Calculated properties

With PBE, we obtain for Mn2BaAs2 [No. 139] (collinear AFM, moments changing sign from one (100) plane to the next) a mass density of 5.850 g/cc and an average distance from each atom to its closest neighbor of 2.701 Å.
Calculations on WTiN [No. 156] (ε_[0001] = -3%, uniaxial) with PET-OMAD-S (machine-learned potential) yield an elastic strain energy of 10.48 meV atom⁻¹ and an applied uniaxial stress (σ > 0 for tension) of -9.390 GPa.
With PBE, we obtain for AgCuIn [I4mm] (+0.5% uniaxial strain along [001]) an average DOS within approximately ±0.2 eV of the Fermi level of 0.254 states/eV per atom and an avg. Fermi velocity v_F of 11.83 10⁵ m/s.
Calculations on Ti3SiO4 [No. 44] with PBEsol yield a volume per atom of 10.2 Å³/atom.
With HSE06, we obtain for BiSbSe3 [No. 12] (remark: doubtful: the step to a band edge, which was taken from another method's bands, may not hold here) a computed band gap E_g of 0.52 eV.
With PBE+U, we obtain for VCuRbO4 [No. 159] a volume per atom of 18.1 Å³/atom.
With PBE+D3(BJ), we obtain for Ga3InSe2S2 [No. 156] (under uniaxial strain of +2% in the [11-20] direction, other dimensions fixed) an average electron effective mass of 0.13 m_e.
With RPBE, we obtain for Al3PAs2 [Cmc21] (+3% uniaxial strain along [010], other dimensions held) an average electron effective mass of 0.33 m_e.
Calculations on MoCrSi2 [P21] (-1.6% biaxial strain in the (001) plane) with revPBE (remark: doubtful) yield a net magnetic moment μ of 0.12 Bohr magnetons per atom.
With r2SCAN, we obtain for VPbO2S [No. 123] (at a pressure of 9 GPa) an average DOS within approximately ±0.2 eV of the Fermi level of 0.255 states/eV per atom, a spin polarisation of the electronic states near the Fermi level of 84.61 % and a maximum local spin moment of 1.136 μ_B.
With revPBE, we obtain for Fe3GaO6 [No. 146] a net magnetic moment μ of 0.50 Bohr magnetons per atom.
Calculations on Hf2Ta3WC6 [Cm] (+1% biaxial strain in the (001) plane) with PBE yield an average DOS within approximately ±0.4 eV of the Fermi level of 0.317 states/eV per atom, an elastic strain energy of 4.121 meV atom⁻¹ and a mean in-plane stress σ_∥ (positive = tensile) of 5.845 GPa.
With WC, we obtain for a sheet of ZrNCl (biaxially strained in plane by +2.4%) a CBM depth below vacuum of 4.92 eV.
Calculations on YLaO3 [No. 167] with HSE06 yield a computed band gap E_g of 5.79 eV.
With PBE+D3(BJ), we obtain for HfGeTi2O8 [No. 25] a first-shell Hf bond distance (max.) of 2.028 Å.
Calculations on YRbOSe [No. 25] with r2SCAN yield a computed band gap E_g of 1.20 eV.
As measured, GaSe (P63/mmc) has a highest zone-centre phonon of 306.4 cm⁻¹ (hexagonal layered (beta), single crystal, Raman scattering). Calculations on beta-GaSe [No. 194] with PBE+D3(BJ) (remark: without LO-TO splitting) yield a highest-frequency Γ mode without LO–TO splitting of 310 1/cm.
With PBEsol, we obtain for wurtzite AlN [No. 186] (biaxially strained by -0.5% in the (10-10) plane) an orientationally averaged effective hole mass (harmonic average) of 0.649 m_e.
With SevenNet-l3i5 (machine-learned potential), we obtain for AlIn2ScO6 [No. 146] (remark: without LO-TO splitting) a highest-frequency Γ mode without LO–TO splitting of 617 1/cm.
Calculations on CaCu5 [P6/mmm] (+1.5% biaxial strain in the (0001) plane, other dimensions held) with PET-OMAD-S (machine-learned potential) yield an elastic strain energy of 4.074 meV atom⁻¹ and a mean in-plane stress σ_∥ (positive = tensile) of 2.907 GPa.
Experimentally, TiMgO3 (R-3) has a band gap of 3.7 eV (298 K). Calculations on geikielite (TiMgO3) with HSE06 yield a computed band gap E_g of 5.12 eV.
With MACE-MPA-0 (machine-learned potential), we obtain for ReThB4 [No. 65] (biaxially strained by -1% in the (001) plane) an elastic strain energy of 3.899 meV atom⁻¹ and a mean in-plane stress σ_∥ (positive = tensile) of -5.706 GPa.
With PET-OMat-S (machine-learned potential), we obtain for CuPt-ordered Ga2PAs (remark: without LO-TO splitting) a highest-frequency Γ mode without LO–TO splitting of 337 1/cm.
With PBEsol, we obtain for MoWN2 [No. 44] (ε_[100] = +1%, uniaxial) a computed band gap E_g of 0.00 eV.
With PBE, we obtain for PbCa2F6 [No. 164] a computed band gap E_g of 4.83 eV.
With PBE+U, we obtain for V2SbO6 [No. 102] a net magnetic moment μ of 0.33 Bohr magnetons per atom.
In the lab, AgLi (Pm-3m) shows a volume of 15.90 Å³/atom (diffraction). With PBE, we obtain for B2 AgLi a volume per atom of 16.2 Å³/atom.
With PBE, we obtain for omeiite (OsAs2) [No. 58] a G_Hill of 119.2 GPa, a Young's modulus (Voigt–Reuss–Hill average) of 288.2 GPa, a ν_VRH of 0.209, a polycrystalline longitudinal elastic wave velocity v_l of 5.472 km/s and a transverse sound velocity v_t of the polycrystalline aggregate of 3.318 km/s.
Calculations on Pt3FeTi2 [No. 166] with MACE-MPA-0 (machine-learned potential) yield a G_Hill of 90.26 GPa, a Young's modulus (Voigt–Reuss–Hill average) of 235.1 GPa, a single-crystal elastic constant C11 of 353.6 GPa, a single-crystal elastic constant C12 of 135.8 GPa, a single-crystal elastic constant C13 of 120.0 GPa and a single-crystal elastic constant C33 of 326.9 GPa.
Calculations on Si2GeC [No. 8] (ε_[010] = -1%, uniaxial) with LDA yield an average DOS within approximately ±0.2 eV of the Fermi level of 0.114 states/eV per atom, an elastic strain energy of 0.767 meV atom⁻¹ and an applied uniaxial stress (σ > 0 for tension) of -1.520 GPa.
With PBEsol, we obtain for V3MoNi8 [C2/m] an enthalpy of formation of -0.23 eV atom⁻¹.
With PBEsol+D3(BJ), we obtain for Cd2SSe [No. 156] an enthalpy of formation of -0.57 eV atom⁻¹.